crystal; space group; system; experiment; functional; remark; result
MgPbS2; Pmmn; (010) surface, 14.2 Å film; -; DFT-PBE; -; CBM depth below vacuum 3.28 eV
Ni-In compound NiIn4; Ccce, #68; (110) surface plane, 5.6 Å thick film; -; DFT-PBE; -; DOS near EF (about ±0.2 eV) 0.674 states/eV per atom
Ir-Co compound IrCo4; C2/m, #12; (001) surface plane, 16.1 Å thick film; -; DFT-PBE; -; work function φ 4.40 eV
C54 titanium disilicide; Fddd, #70; (001) surface plane, 10.6 Å thick film; -; AM05; doubtful: it includes the strain energy of another functional's geometry; surface formation energy 2.21 J m⁻²
GaAl5As4Sb2; P1, #1; neutral antimony-site vacancy (next to 3 Al and 1 Ga), 24-atom cell, μi = μi(pure element); -; PET-OMAD-S (machine-learned potential); -; ΔEf 2.88 eV
NiZnInSb (nickel zinc indium antimonide); P3m1, #156; (11-20) surface plane, 6.4 Å thick film; -; DFT-PBE; -; DOS near EF (about ±0.2 eV) 0.681 states/eV per atom
Sr2TiRuO6 (strontium titanium ruthenium oxide); P4/mmm, #123; lanthanum incorporated on the strontium sublattice, 1 out of 8; -; PET-MAD-S 1.6 (machine-learned potential); -; substitutional energy -1.94 eV
CdZnSeTe; P3m1; Sb substituting for Te (next to 3 Cd and 1 Zn), 25% Sb; -; DFT-PBE; -; "lattice parameter a 4.317 Å; c 14.62 Å; mean dopant–neighbour distance over the 4 closest atoms 2.807 Å; per-atom volume change ΔV/V0 -0.743 %"
Ta3As2P; Imm2, #44; -; -; MACE-MPA-0 (machine-learned potential); -; bulk elastic modulus 202 GPa
γ-nickel; -; -; saturation moment per atom 0.606 μB (at absolute zero); DFT-PBE; -; magnetization M 0.63 Bohr magnetons per atom
Ga3AlN4 (gallium aluminum nitride); P3m1, #156; (11-20) surface plane, 6.4 Å thick film; -; DFT-PBE; -; E_vac − E_VBM 5.86 eV
nickel cobalt sulfide; I41/amd, #141; -; -; revPBE; -; DOS near EF (about ±0.4 eV) 0.527 states/eV per atom
InSbSTe2; R3m, #160; -; -; r²SCAN+D3(BJ); -; V/N 28.6 Å^3/atom
CrMnTe2 (chromium manganese telluride); R3m, #160; (11-20) surface plane, 8.9 Å thick film; -; DFT-PBE; -; "average nearest-neighbor distance 2.665 Å; slab thickness between the outermost nuclei 6.331 Å; shortest interatomic contact 2.595 Å"
NbMoN2 (niobium molybdenum nitride); P3m1, #156; neutral oxygen interstitial, 32-atom cell, μi = μi(pure element); -; DFT-PBE; -; ΔEf 3.85 eV
ScGaAlInO6; R3, #146; zinc incorporated on the aluminum sublattice, 1 out of 4; -; r²SCAN+rVV10; -; substitutional energy 6.22 eV
HgGaAlO4 (mercury gallium aluminum oxide); R3m, #160; -; -; DFT-PBEsol; -; electron effective mass 0.18 m_e
Pd-Ni compound PdNi; P-3m1, #164; -; -; DFT-PBEsol; -; magnetization M 0.49 Bohr magnetons per atom
Al3Sb2P; I-4m2, #119; (100) surface plane, 10.6 Å thick film; -; DFT (r2SCAN); doubtful: it includes the strain energy of another functional's geometry; surface formation energy 0.69 J m⁻²
WMoS2Se2; Cm, #8; two-dimensional (2D) nanosheet, layer number N = 1; -; HSE06@PBE; doubtful; CBM depth below vacuum 3.19 eV
B2 AlCo; Pm-3m; -; -; DFT (r2SCAN); doubtful; DOS near EF (about ±0.4 eV) 0.361 states/eV per atom
millerite (nickel(II) sulfide); -; -; -; DFT-PBEsol; -; DOS near EF (about ±0.2 eV) 0.470 states/eV per atom
LaBi2GaBr3 (lanthanum bismuth gallium bromide); P4/mmm, #123; -; -; DFT (r2SCAN); -; "theoretical density 6.000 g/cm^3; average nearest-neighbor distance 2.984 Å; lattice parameter a 5.969 Å; c 6.730 Å; average distance between La and its 6 nearest neighbours 3.111 Å; average distance between Bi and its 6 nearest neighbours 3.111 Å"
GaF3; R-3c; neutral H interstitial, 32-atom cell; undoped GaF3 (R-3c): band gap 9.8 eV; DFT (LDA); -; "calculated largest eigenvalue gap in the neighborhood of the Fermi level 3.958 eV; calculated gap between the highest occupied and lowest unoccupied levels 0.000 eV"
SnGe3Si2N8; Pm, #6; aluminum incorporated on the germanium sublattice (site 2 of 3), 1 out of 6; -; DFT (r2SCAN); -; maximum local spin moment 0.148 μB
lithium carbonate; P21/m, #11; -; Li2CO3 (C2/c): optical gap 7.5 eV (roughly, between 7.1 and 7.6 eV by the onset's assumed shape, at 295 K, by reflection electron energy loss spectroscopy); HSE06@PBE; -; calculated VBM–CBM gap 7.07 eV
AsSbI6; R3, #146; -; -; r²SCAN+rVV10; -; calculated minimum vertical band gap 2.056 eV
Ta-Mo-Co compound TaMoCo6; P4/mmm, #123; neutral cobalt-site vacancy (next to 8 Co and 4 Mo), calculated in a cell of 32 atoms; -; DFT-PBE; -; "DOS near EF (about ±0.4 eV) 0.943 states/eV per atom; near-EF spin polarization -12.66 %; maximum local spin moment 0.452 μB"
Cr2CO; P-6m2, #187; -; -; PET-MAD-S 1.6 (machine-learned potential); -; "Hill shear modulus 173.2 GPa; polycrystalline Young's modulus (Hill) 433.1 GPa; single-crystal elastic constant C11 443.8 GPa; single-crystal elastic constant C12 167.4 GPa; single-crystal elastic constant C13 194.8 GPa; single-crystal elastic constant C33 649.2 GPa"
Ti-Cu compound Ti2Cu; I4/mmm, #139; -; formation enthalpy -24.6 kJ/mol (calorimetry); vdW-DF-C09; doubtful: it includes the strain energy of another functional's geometry; formation energy -0.11 eV atom⁻¹
CaAg2P2 (calcium silver phosphide); I4/mmm, #139; neutral silver-site vacancy, calculated in a cell of 25 atoms; -; DFT-PBE; -; DOS near EF (about ±0.4 eV) 0.276 states/eV per atom
ZrPt3SeS7; -; two-dimensional (2D) nanosheet; -; DFT-PBEsol; doubtful; CBM depth below vacuum 5.30 eV